Computed values

Task: estimate the PET-MAD-S 1.6+D3(BJ) (machine-learned potential) result for monoclinic PtSnS4 (P2/m).
Answer: ΔE_f -0.57 eV/atom

Q: What does r2SCAN meta-GGA give for tetragonal ZrHfGe2O8 (I-4) (remark: doubtful: it includes the strain energy of another functional's geometry)?
A: The ΔE_f is -2.86 eV/atom.

Task: estimate the r2SCAN meta-GGA result for a sheet of Ga6Se3TeS2.
Answer: ΔE_f -0.67 eV/atom

Task: estimate the PW91 result for CuAgAl2S2Se2 (P1) (remark: doubtful: it includes the strain energy of another functional's geometry).
Answer: ΔE_f -0.72 eV/atom

Q: What does PET-MAD-S 1.6 (machine-learned potential) give for orthorhombic AuK2Sb (Cmcm)?
A: The ΔE_f is -0.63 eV/atom.

Q: What does r2SCAN meta-GGA give for orthorhombic Zn2CuNi (Pmmm) (remark: doubtful: it includes the strain energy of another functional's geometry)?
A: The ΔE_f is -0.17 eV/atom.

Q: What does DFT (PBEsol) give for monoclinic SnZrGeSiO8 (Pm)?
A: The ΔE_f is -2.36 eV/atom.

Task: estimate the DFT-LDA result for AlGaP2 (P3m1) (remark: doubtful: it includes the strain energy of another functional's geometry).
Answer: ΔE_f -0.48 eV/atom

Q: What does PET-MAD-S 1.6 (machine-learned potential) give for monoclinic SnGeSb2Te5 (Cm)?
A: The ΔE_f is -0.11 eV/atom.

Task: estimate the DFT-LDA result for orthorhombic MoW2Si6 (C222).
Answer: ΔE_f -0.43 eV/atom

Task: estimate the DFT (PBEsol) result for orthorhombic Zr2HfCN2 (Imm2).
Answer: ΔE_f -1.68 eV/atom

Q: What does SevenNet-l3i5 (machine-learned potential) give for monoclinic Ni3Fe5B4 (Pm)?
A: The ΔE_f is -0.29 eV/atom.

Task: estimate the PET-OMat-S+D3(BJ) (machine-learned potential) result for monoclinic MgSrCa2Si2 (P21/c).
Answer: ΔE_f -0.41 eV/atom

Q: What does DFT (PBE) give for Mo4Cr4CN7 (P3m1) (remark: doubtful)?
A: The ΔE_f is -0.38 eV/atom.

Q: What does DFT (PBEsol) give for diaspore (HAlO2) (Pnma)?
A: The ΔE_f is -2.43 eV/atom.
As measured, it has a formation enthalpy of -999 kJ/mol (diaspore, 298 K).

Task: estimate the DFT (PBE) result for hexagonal WSi2 (P6422).
Answer: ΔE_f -0.27 eV/atom
In experiments on WSi2 (I4/mmm), the formation enthalpy is -91.8 kJ/mol.

Task: estimate the DFT (PBEsol) result for tetragonal CoFeMn (I4mm).
Answer: ΔE_f 0.08 eV/atom

Task: estimate the vdW-DF-cx result for triclinic SnZrGe2O8 (P-1).
Answer: ΔE_f -2.19 eV/atom

Task: estimate the PET-MAD-S 1.6 (machine-learned potential) result for hexagonal Al4P2S3 (P-6m2).
Answer: ΔE_f -0.60 eV/atom

Q: What does revPBE give for MnP-type NiSi (Pnma) (remark: doubtful: it includes the strain energy of another functional's geometry)?
A: The ΔE_f is -0.44 eV/atom.
As measured, NiSi (Pnma) has a formation enthalpy of -20.6 kcal/mol (298 K).

Task: estimate the r2SCAN meta-GGA result for monoclinic SnC3Si8 (Cm) (remark: doubtful: it includes the strain energy of another functional's geometry).
Answer: ΔE_f 0.15 eV/atom

Q: What does optB86b-vdW give for B2 RuSc (remark: doubtful: it includes the strain energy of another functional's geometry)?
A: The ΔE_f is -0.54 eV/atom.
In the lab, it shows a formation enthalpy of -89 kJ/mol, or -0.4612 eV/atom (powder, direct synthesis calorimetry).

Q: What does revTPSS give for orthorhombic NbTaTi2B8 (Pmmm) (remark: doubtful: it includes the strain energy of another functional's geometry)?
A: The ΔE_f is -0.97 eV/atom.

Q: What does SevenNet-l3i5 (machine-learned potential) give for orthorhombic FeTeS (Pmn21)?
A: The ΔE_f is -0.29 eV/atom.

Q: What does DFT (PBEsol) give for monoclinic W6C5 (C2/m)?
A: The ΔE_f is 0.05 eV/atom.

Task: estimate the DFT (PBEsol) result for orthorhombic MoWO6 (Cmm2).
Answer: ΔE_f -2.11 eV/atom

Task: estimate the DFT (PBE) result for triclinic Sr5P3O12 (P-1).
Answer: ΔE_f -2.30 eV/atom

Q: What does DFT (PBEsol) give for rhombohedral Mn3Mg2LiO8 (R3m)?
A: The ΔE_f is -2.17 eV/atom.

Task: estimate the r2SCAN meta-GGA result for orthorhombic Ti2VTaO8 (Immm) (remark: doubtful: it includes the strain energy of another functional's geometry).
Answer: ΔE_f -3.14 eV/atom

Task: estimate the PET-MAD-S 1.6 (machine-learned potential) result for monoclinic HgPSe3 (C2/c) (remark: doubtful: it includes the strain energy of another functional's geometry).
Answer: ΔE_f -0.19 eV/atom

Task: estimate the MACE-MPA-0+D3(BJ) (machine-learned potential) result for a sheet of ZrTiP2Cl2 (Pm) (1 layer).
Answer: ΔE_f -0.99 eV/atom

Task: estimate the DFT (PBE) result for cubic MnTe2 (Fd-3m).
Answer: ΔE_f -0.22 eV/atom
As measured, MnTe2 (Pa-3) has a formation enthalpy of -30 kcal/mol, or -0.434 eV/atom (298 K).